DFT results

* V₂O₅ (P2₁/c): r²SCAN+U volume 13.4 Å³ per atom [experimental value: V2O5 (Pmmn): volume 12.91 Å³/atom (diffraction)]
* Rb₂Ni₂C₆O₁₅ (R3̄c): r²SCAN+U volume 13.7 Å³ per atom
* beta-Sr₂SiO₄: HSE06 hybrid DFT volume 14.1 Å³ per atom
* Mn₇Si₁₂ (I4₁22): r2SCAN meta-GGA volume 11.8 Å³ per atom